Computed values

Crystal; Symmetry; Case; lab value; Theory; Remark; Result
antiperovskite ZnCNi3; -; -; -; PBE; -; "average DOS within approximately ±0.2 eV of the Fermi level 0.826 states/eV per atom; VRH shear modulus G 60.95 GPa; Young's modulus (Voigt–Reuss–Hill average) 166.2 GPa; stiffness matrix element C11 359.4 GPa; stiffness matrix element C12 125.1 GPa; stiffness matrix element C44 38.09 GPa"
Ba2PbSnO6; No. 123; -; -; PBE; -; lowest optical phonon frequency at Γ (imaginary shown as negative) -119.3 cm^-1
Mg3Zn2CdS3Se3; P31m; -; -; PBEsol; -; "lattice parameter along the a axis 7.030 angstrom; cell length c 6.556 angstrom; D_calc 3.841 g/cc; mean nearest-neighbour (NN) spacing 2.410 angstrom; shortest center-to-vertex distance in the Se coordination polyhedron 2.438 angstrom; longest Se–neighbour distance in the first coordination sphere 2.622 angstrom"
Hf2ZrTaSe8; -; sheet, -1% uniaxial strain in its plane, at right angles to a shortest lattice vector; -; PET-OMat-S (machine-learned potential); -; "total energy per atom referenced to zero strain 0.785 meV atom⁻¹; uniaxial membrane stress (negative in compression) -0.653 N/m"
MgCdGe2P4; No. 82; (001) in-plane biaxial strain of +2.4%, no out-of-plane cell relaxation; -; revTPSS; -; electron effective mass m* 0.13 m_0
PdPt2Co3O6; C2/m; +2.4% biaxial strain in the (001) plane; -; PET-OMat-S (machine-learned potential); -; atomic volume 10.9 A^3/atom
Sc2PbTe4; Pnma; -; -; r²SCAN; -; orientationally averaged effective hole mass (harmonic average) 0.394 m_0
NiTe; -; isolated sheet; -; LDA; -; average DOS within approximately ±0.2 eV of the Fermi level 0.986 states/eV per atom
V2Se5; No. 65; -; -; PBE; doubtful: it includes the strain energy of another functional's geometry; relative total energy (I4/mmm phase taken as zero) -85.98 meV atom⁻¹
fluorite-type Al2Cu; -; (001) in-plane biaxial strain of -3%, no out-of-plane cell relaxation; -; EAM (force field); without LO-TO splitting; highest optical phonon frequency at Γ 374 cm^-1
Ba2ScTaO6; P4/mmm; -3.6% biaxial strain in the (001) plane; -; PET-OMat-S (machine-learned potential); -; "total energy per atom referenced to zero strain 42.06 meV atom⁻¹; direction-averaged in-plane stress σip (positive for tension) -13.94 GPa"
Mn3Co3AsP2; P-62m; -; -; PBE; -; total magnetic moment per atom 1.02 μ_B/atom
KF; Fm-3m; -; band gap 10.7 eV (rocksalt); PBE; -; calculated band gap 6.00 eV
NbSi3C4; No. 156; -; -; rev-vdW-DF2; -; average DOS within approximately ±0.2 eV of the Fermi level 0.322 states/eV per atom
rhombohedral Sb; -; uniaxial [11-20] strain of +1.5%; -; PET-MAD-S 1.6 (machine-learned potential); -; lowest optical phonon frequency at Γ (imaginary shown as negative) 115.0 cm^-1
InPS4; No. 82; -; -; TPSS; -; orientationally averaged effective hole mass (harmonic average) 0.944 m_0
t-HfO2; -; -; HfO2 (P21/c): volume 11.53 Å³/atom (diffraction); PBEsol; -; atomic volume 10.8 A^3/atom
Sn2S3Se; No. 44; uniaxial [100] strain of -1.2%; -; PET-OMAD-S (machine-learned potential); -; "total energy per atom referenced to zero strain 0.845 meV atom⁻¹; longitudinal stress in uniaxial tension (+) or compression (−) -0.918 GPa"
NbP; No. 187; -; -; PBEsol; -; "longitudinal sound velocity vl (polycrystalline) 7.382 km s⁻¹; polycrystalline shear wave velocity 4.265 km s⁻¹; Debye temperature from elastic constants 564.6 K"
HfSn3Se8; -; isolated sheet, strained +2% along both in-plane axes; -; PBEsol; -; ionisation energy 5.96 eV
In2SeS; P-6m2; -; -; PBE+D4; -; orientationally averaged effective hole mass (harmonic average) 0.175 m_0
Mn2Co5Ni; No. 123; -; -; LAK; doubtful: it includes the strain energy of another functional's geometry; formation enthalpy 0.29 eV/atom
3R-MoSSe; R3m; -1% uniaxial strain along [11-20]; -; rev-vdW-DF2; -; atomic volume 19.3 A^3/atom
LiAlSn2O6; No. 146; -; -; PBEsol; -; "lattice parameter along the a axis 5.195 angstrom; cell length c 13.61 angstrom; D_calc 5.752 g/cc; mean nearest-neighbour (NN) spacing 1.967 angstrom; shortest center-to-vertex distance in the Li coordination polyhedron 2.027 angstrom; longest Li–neighbour distance in the first coordination sphere 2.027 angstrom"